crystal  symmetry  case  functional  remark  result  experiment
Mg6SbP2As  C2/m  -  GGA-PBE  -  density of states within about 0.4 eV of the Fermi level 0.126 states/eV per atom  -
MgZnSe₂  #156  selenium-site bromine (Br_Se) (next to 1 Mg and 3 Zn), biaxial ε∥ = -0.8% on (0001), doping level 1/18  GGA-PBE  doubtful  net spin moment of the cell 0.000 μB; largest spin moment on one atom 0.000 μB  -
Mg2Zn3S5  Cm  neutral Zn vacancy (site 2 of 3), 30-atom cell, from the pure elements  GGA-PBE  doubtful: it includes the strain energy of another functional's geometry  formation energy 4.33 eV  -
NiAs-type PtSn  -  (101̄0) slab, slab thickness = 14.3 Å  GGA-PBEsol  -  density of states within about 0.2 eV of the Fermi level 0.436 states/eV per atom  -
Sn₂SSe₃  #164  tin-site niobium (Nb_Sn) (next to 6 Se), dopant: Nb, 25%  PBE+D3(BJ)  doubtful: the moment doesn't fit the electron count, so bands are partly filled on this k-mesh  calculated gap between filled and empty levels 0.000 eV  -
In₃GaP₄  #8  (0 1 0) slab, slab thickness = 6.1 Å  r²SCAN+rVV10  -  calculated band gap 0.85 eV  In0.75Ga0.25P (P63mc): band gap 1.6 eV (nanostructure, 10 K, photoluminescence assigned to band-to-band emission)
AuAl  -  (100) film, about 13 Å thick, with Tl for the outermost Al  r2SCAN meta-GGA  -  density of states within about 0.2 eV of the Fermi level 0.371 states/eV per atom  -
rhombohedral CsGeBr₃  #160  germanium-site antimony (Sb_Ge), 1 out of 7  r2SCAN meta-GGA  doubtful: it includes the strain energy of another functional's geometry  substitution energy 1.47 eV  -